[DFT-PBEsol] orthorhombic LaAg2Au2 (No. 71) (remark: doubtful: the cell and its end members may not have kept one structure): mixing enthalpy with respect to I4/mmm LaAu4 and I4/mmm LaAg4 = -37.64 meV/atom
[DFT-HSE06] orthorhombic MgCu2SiS2Se2 (No. 42): atomic volume = 20.5 Å3/atom
[DFT-HSE06] beta-strontium cyanamide: atomic volume = 17.3 Å3/atom; vs expt.: volume = 17.12 Å³/atom (293 K, diffraction)
[DFT-r2SCAN] triclinic CsRbHOCl (No. 1): lowest optical-branch frequency at the BZ center (negative for an imaginary mode) = 29.65 cm-1
[DFT-r2SCAN] tetragonal Ti4TaCo3 (No. 123), +0.8% strain applied along the [110] axis: atomic volume = 14.0 Å3/atom
[DFT-HSE06] orthorhombic HfRu2Ga (No. 71): D(E) averaged from about 0.4 eV below to about 0.4 eV above EF = 0.640 states/eV per atom
[HSEsol] monoclinic TaNb (No. 11) (remark: without LO-TO splitting): maximum zone-center phonon frequency (no LO-TO splitting) = 195 cm-1
[DFT-HSE06] orthorhombic Fe5Ga (No. 65), +1.6% equibiaxial strain in (001): theoretical energy gap = 0.00 eV
[OFR2] tetragonal TiRuZnSn (No. 119): formation energy = -0.24 eV per atom
[r²SCAN50] tetragonal Cd2SnSe4 (No. 121): theoretical energy gap = 4.26 eV
[GW (G₀W₀@PBE)] trigonal AlSiP (No. 156), -1.5% equibiaxial strain in (0001): theoretical energy gap = 1.46 eV
[DFT (LDA)] hexagonal SrO (strontia) (No. 194), initial structure: P63/mmc: theoretical smallest direct gap = 2.596 eV; vs expt.: SrO (NaCl type, Fm-3m): smallest direct gap = 5.79 eV (single crystal, 2 K, direct gap at X point)
[DFT-HSE06] hexagonal Cu3Sn (No. 194), -2% equibiaxial strain in (0001): lowest optical-branch frequency at the BZ center (negative for an imaginary mode) = 86.69 cm-1
[WC] tetragonal MgNb2Rh3 (No. 123): D(E) averaged from about 0.2 eV below to about 0.2 eV above EF = 0.910 states/eV per atom
[DFT-PBEsol] orthorhombic CsRb4I4Cl (No. 71): average electronic part of the relative permittivity = 2.812, direction-averaged n(0) = 1.677
[WC] tetragonal AgPt (No. 129), lattice parameters set to RuPt values: D(E) averaged from about 0.2 eV below to about 0.2 eV above EF = 0.787 states/eV per atom, average Fermi velocity = 4.490 10⁵ m/s
[r²SCAN+D3(BJ)] orthorhombic LaIBr2 (No. 36): theoretical energy gap = 2.98 eV
[DFT (LDA)] rhombohedral ScInS3 (No. 161): theoretical smallest direct gap = 1.775 eV
[DFT-HSE06] orthorhombic K2VBr3F (No. 71) (remark: not the ground state): atomic volume = 27.2 Å3/atom
[DFT (LDA)] rhombohedral Ge2Sn3 (No. 160): formation energy = 0.05 eV per atom
[vdW-DF-cx] orthorhombic AlNbO4 (aluminium niobate) (No. 30), +1.6% strain applied along the [100] axis: strain energy per atom = 2.337 meV/atom, applied uniaxial stress (σ > 0 for tension) = 4.883 GPa
[SCAN+rVV10] SrPbO2 (Pmc21): atomic volume = 17.5 Å3/atom
[DFT-PBEsol] CdPbF6 (R-3), +3% biaxial strain in the (0001) plane: strain energy per atom = 0.850 meV/atom, average in-plane stress (σxx + σyy)/2 (tensile > 0) = 0.277 GPa
[G0W0+BSE] monoclinic KNa3C4N4 (No. 6): Eb^exc of the direct-exciton ground state = 4.278 eV, lowest dipole-allowed exciton energy = 5.787 eV, BSE refractive index at 589 nm = 1.331